When CaNiSi$_{2}$ (#65) is calculated with DFT (r2SCAN), the electronic density of states near the Fermi level (within about 0.2 eV) is 0.361 states/eV per atom, the isotropic shear modulus μ (Hill approximation) is 72.27 GPa, the Hill Young's modulus E$_{H}$ is 175.4 GPa, the total-energy difference E − E_Cmcm is 34.15 meV atom⁻¹, the VRH Poisson's ratio is 0.214 and the longitudinal sound speed in the polycrystalline material is 7.181 km s⁻¹.

When SnSeTe (#12) (+1% biaxial strain parallel to (100)) is calculated with OFR2 (remark: doubtful: the average over energy may be far from the value at the Fermi level itself, and can even change the other way), the electronic density of states near the Fermi level (within about 0.2 eV) is 0.428 states/eV per atom.

We ran LAK on Au$_{2}$SnP$_{2}$ (#164) and found that its electronic density of states near the Fermi level (within about 0.2 eV) is 0.429 states/eV per atom.

We ran optB88-vdW on ScCu$_{3}$O$_{6}$ (#65) (-1.5% [010] uniaxial strain) and found that its electronic density of states near the Fermi level (within about 0.2 eV) is 0.673 states/eV per atom.

When Pd3Al (Fm-3m) is calculated with DFT (LDA), the electronic density of states near the Fermi level (within about 0.2 eV) is 0.363 states/eV per atom and the mean magnitude of the group velocity on the Fermi surface is 6.548 10⁵ m/s.

When Co$_{3}$CuNi$_{4}$ (#8) (+1.5% biaxial strain parallel to (001)) is calculated with hybrid DFT (HSE06) (remark: doubtful: the cells may be in different spin or electronic states, so their differences needn't come from the stated change), the electronic density of states near the Fermi level (within about 0.2 eV) is 0.251 states/eV per atom, the DOS spin polarization near E$_{F}$ is -17.92 % and the max. atomic spin moment m$_{s}$ is 2.205 Bohr magnetons.

When ordered Sn$_{2.5}$Si$_{0.5}$C$_{2}$ (#8) (at a pressure of 16 GPa) is calculated with DFT (LDA), the electronic density of states near the Fermi level (within about 0.2 eV) is 0.299 states/eV per atom.

We ran DFT (LDA) on V$_{3}$NiN (#221) and found that its electronic density of states near the Fermi level (within about 0.2 eV) is 0.944 states/eV per atom.

We ran DFT (PBEsol) on VMoO$_{2}$ (#166) and found that its electronic density of states near the Fermi level (within about 0.2 eV) is 0.596 states/eV per atom and its mean magnitude of the group velocity on the Fermi surface is 3.735 10⁵ m/s.

We ran DFT (r2SCAN) on Co2FeSi (Fm-3m) (-1.5% uniaxial strain along [111]) and found that its electronic density of states near the Fermi level (within about 0.2 eV) is 0.153 states/eV per atom, its mean magnitude of the group velocity on the Fermi surface is 10.03 10⁵ m/s, its DOS spin polarization near E$_{F}$ is 75.67 % and its max. atomic spin moment m$_{s}$ is 3.172 Bohr magnetons. In the lab, unstrained Co2FeSi (L2_1 full Heusler, Fm-3m) shows an ordered moment of 2.6 μB (for Fe, 300 K, XMCD at L2).

When BaGaSiF (#129) is calculated with DFT (PBEsol), the electronic density of states near the Fermi level (within about 0.2 eV) is 0.139 states/eV per atom.

We ran DFT (PBEsol) on MnB$_{4}$ (#58) (+0.75% [001] uniaxial strain) and found that its electronic density of states near the Fermi level (within about 0.2 eV) is 0.178 states/eV per atom, its DOS spin polarization near E$_{F}$ is -22.11 %, its max. atomic spin moment m$_{s}$ is 0.561 Bohr magnetons, its strain energy E$_{s}$ is 0.529 meV atom⁻¹ and its axial stress under uniaxial loading (tensile positive) is 3.469 GPa.